Simulation summary

Calculations on a sheet of BiSbS3 (Cm) (1 layer) with LDA yield an ionization potential (IP) of 6.0 eV.

Calculations on neutral C in an interstitial position in MnGa$_4$ (Im$\bar{3}$m, no. 229) (Ga-rich case, periodic cell with 30 atoms) with MACE-MPA-0 (machine-learned potential) yield a defect formation enthalpy ΔH$_f$ of 2.5 eV.

Calculations on the (001) surface plane of MoO$_2$ (Fd$\bar{3}$m, no. 227) (thickness t = 4.1 Å) with r²SCAN+rVV10 yield a work function φ of 5.1 eV. Experiment gives MoO2 (monoclinic distorted rutile, P21/c) a work function of 5.15 eV (VLEED).

Calculations on N replacing O (site 5 of 8) in SiO$_2$ (P1, no. 1) (dopant: N, 12.5%) with PBEsol yield a M$_{tot}$ per cell of 1 μ_B and a largest on-site spin moment of 0.522 μ_B.

Calculations on BaSrHf2O6 (Fm-3m) with PBE yield a volume per atom of 15 Å^3/atom.

Calculations on MoSi2-type Hf$_2$Cu (I4/mmm, no. 139) with PET-OMat-S (machine-learned potential) yield a volume per atom of 19 Å^3/atom. As measured, it has a volume of 18.64 Å³/atom (diffraction).

With r²SCAN, we obtain for a slab model of the (010) surface of TiSi (roughly 8 Å in thickness, outermost Ti sites occupied by Hf) an electronic DOS in a window of about ±0.2 eV centered on the Fermi energy of 0.603 states/eV per atom.

With PBE, we obtain for Ta$_2$O$_5$ (Pmmn, no. 59) (remark: doubtful: it includes the strain energy of another functional's geometry) an enthalpy of formation of -2.9 eV/atom. In the lab, Ta2O5 (phase not stated) shows a formation enthalpy of -488.8 kcal/mol (298 K, combustion calorimetry).

With PBE, we obtain for SnTi$_3$O$_8$ (P3m1, no. 156) an enthalpy of formation of -2.5 eV/atom.

With PBE+D3(BJ), we obtain for a two-dimensional crystal of VPtSSe$_3$ (Pm, no. 6) (1L nanosheet) an average nearest-neighbour interatomic distance of 2.420 Å, a geometric thickness (center to center of the outermost atoms) of 3.259 Å, a cell parameter a of 3.492 Å and a lattice parameter b of 5.836 Å.

With PET-MAD-S 1.6 (machine-learned potential), we obtain for Zn$_3$PbSn$_2$As$_2$P$_4$ (I2$_1$2$_1$2$_1$, no. 24) a volume per atom of 24 Å^3/atom.

Calculations on SrTiO$_3$ (P4mm, no. 99) with PBEsol yield a volume per atom of 12 Å^3/atom. Experiment gives SrTiO3 (Pm-3m) a volume of 11.85 Å³/atom (diffraction).